First-principles data

Formula; Space group; System; Functional; Result; measured
Y₂AlSi₂; Immm; ε_biax = +1% in the (001) plane; DFT-LDA; atomic volume 19.6 Å³/atom; unstrained Y2AlSi2 (Immm): volume 20.17 Å³/atom (diffraction)
Bi3SbSe2Te4; R3m; +1.5% uniaxial strain along [1-100], other dimensions held; GFN1-xTB (tight binding); "strain energy per atom 1.395 meV atom⁻¹; uniaxial stress σ (positive in tension) 1.019 GPa"; -
NbAg₂Cu; P4/mmm; -; r2SCAN meta-GGA; "mass density 9.231 g/cm3; mean NN distance 2.771 Å; cell length a 3.919 Å; length of lattice vector c 4.359 Å; avg. NN distance at the Ag site (12 neighbors) 2.878 Å"; -
RbHgAlF₆; P312; -; DFT-LDA; atomic volume 16.5 Å³/atom; -
BaAgAl₂; R3̄m; -; PET-OMat-S (machine-learned potential); lowest Γ-point phonon frequency excluding acoustic modes (imaginary reported as negative) 64.57 cm-1; -
Zn₂SiO₄; I4̄2m; -; r²SCAN0; theoretical band gap 5.71 eV; Zn2SiO4 (willemite, R-3): band gap 5.4 eV
Cd₂HgSeTe₂; Imm2; -; HISS+SOC; theoretical band gap 0.89 eV; -
TaNb₂; Cmmm; -; PET-MAD-S 1.6 (machine-learned potential); bulk modulus 116 GPa; -